Computed values

According to PBE+D2, an ultrathin sheet of ordered In₀.₅Ga₀.₅S (R3m) (N = 2 layers) (remark: doubtful) has an ionization potential of 5.69 eV.
At the PBE level, a sheet of 1T-HfS2 (P-3m1) (4 layers) shows an ionization potential of 6.49 eV.
According to PBE, a (010)-oriented Ga₃PAsSb surface (Cm) (8.2-Å-thick slab) has an ionization potential of 4.92 eV.
At the SCAN level, a (112̄0)-oriented ordered Ga₀.₆Al₀.₄P₀.₄As₀.₆ surface (R3m) (6.0-Å-thick slab) shows an ionization potential of 5.49 eV.
According to revPBE, a (112̄0)-oriented ordered HgSe₀.₅Te₀.₅ surface (P3m1) (9.1-Å-thick slab) has an ionization potential of 5.25 eV.
According to PBEsol, a (100)-oriented ordered Sc₀.₇₅In₀.₂₅N surface (I4/mmm) (4.5-Å-thick slab) has an ionization potential of 3.99 eV.
At the revPBE+D3(BJ) level, the (100) surface of theta-Al2O3 (C2/m) (22.9 Å film) shows an ionization potential of 6.81 eV.
According to r2SCAN, a (110)-oriented ThCl₄ surface (I4₁/amd) (17.9-Å-thick slab) has an ionization potential of 8.54 eV.
At the r2SCAN level, a (112̄0)-oriented YTeCl surface (P6₃mc) (4.2-Å-thick slab) shows an ionization potential of 5.93 eV.
When MoTe2 (P63/mmc) is measured, the ionisation energy is 4.9 eV ((0001) face, photoemission). According to PBEsol, a sheet of 2H-MoTe2 (P63/mmc) (2 layers) has an ionization potential of 4.88 eV.
At the PBEsol level, a (111)-oriented TeS₃ surface (Im3̄m) (9.6-Å-thick slab) shows an ionization potential of 5.40 eV.
At the PBEsol level, a (112̄0)-oriented ordered Cd₀.₅Hg₀.₅S₀.₅Se₀.₅ surface (R3m) (6.4-Å-thick slab) shows an ionization potential of 5.57 eV.
At the PBE level, a (101̄0)-oriented CdSn₂Te₃ surface (P3̄m1) (7.8-Å-thick slab) shows an ionization potential of 4.64 eV.
As measured, the (110) surface of GaP (F-43m) has an ionisation energy of 6.01 eV ((110) face). At the PBE+D3(BJ) level, a (110)-oriented zincblende GaP surface (7.7-Å-thick slab) shows an ionization potential of 5.33 eV.
At the PBEsol level, the (11-20) surface of TlIn2P3 (P3m1) (4.2 Å film) shows an ionization potential of 5.29 eV.
According to LDA, an ultrathin sheet of ordered SnS₀.₅Se₀.₅ (P2₁/m) (number of layers: 1) has an ionization potential of 4.56 eV.
According to HSEsol, a (112̄0)-oriented ordered AlP₀.₂As₀.₈ surface (R3m) (8.0-Å-thick slab) has an ionization potential of 5.93 eV.
At the PBE level, the (10-10) surface of K3BrI2 (P-3m1) (12.9 Å film) shows an ionization potential of 4.67 eV.
At the r2SCAN level, a sheet of AlSe (C2/m) (1 layer) shows an ionization potential of 5.31 eV.
At the PBE level, a (100)-oriented VNbO₄ surface (I4̄m2) (3.9-Å-thick slab) shows an ionization potential of 4.71 eV.
According to PBEsol, a (010)-oriented ordered In₀.₂₅Ga₀.₇₅As₀.₂₅P₀.₂₅Sb₀.₅ surface (Cm) (8.4-Å-thick slab) has an ionization potential of 4.84 eV.
According to HSE06@PBE, an ultrathin sheet of Sb₂Te₃ (Pnma) (N = 2 layers) has an ionization potential of 4.73 eV.
According to PBEsol, an ultrathin sheet of ordered AlSe₀.₅S₀.₅ (remark: doubtful) has an ionization potential of 5.33 eV.
Experimentally, the (110) surface of AlSb (F-43m) has an ionisation energy of 5.22 eV ((110) face). At the PBE level, a (110)-oriented cubic AlSb surface (17.4-Å-thick slab) shows an ionization potential of 4.65 eV.
At the LDA level, a (010)-oriented GaAl₂P₃ surface (Imm2) (5.8-Å-thick slab) shows an ionization potential of 5.63 eV.
According to HSE06@PBE, a (112̄0)-oriented ordered Mg₀.₅Zn₀.₅O surface (R3̄m) (4.5-Å-thick slab) has an ionization potential of 5.64 eV.
At the LDA level, a sheet of SnSSe (P3m1) (4 layers) (remark: doubtful) shows an ionization potential of 6.36 eV.
At the LDA level, the (11-20) surface of Sn2GeSeTe2 (P3m1) (8.5 Å film) shows an ionization potential of 4.85 eV.
At the revPBE+D3(BJ) level, a (100)-oriented ordered InP₀.₈As₀.₂ surface (I4̄m2) (4.2-Å-thick slab) shows an ionization potential of 5.23 eV.
At the r2SCAN level, a (010)-oriented BaH₂ surface (Pnma) (4.1-Å-thick slab) shows an ionization potential of 4.45 eV.
At the LDA level, an ultrathin sheet of SnPtS₄ (P2/m) (N = 2 layers) shows an ionization potential of 6.27 eV.
At the rev-vdW-DF2 level, a (112̄0)-oriented NaTaO₃ surface (R3c) (11.0-Å-thick slab) shows an ionization potential of 6.79 eV.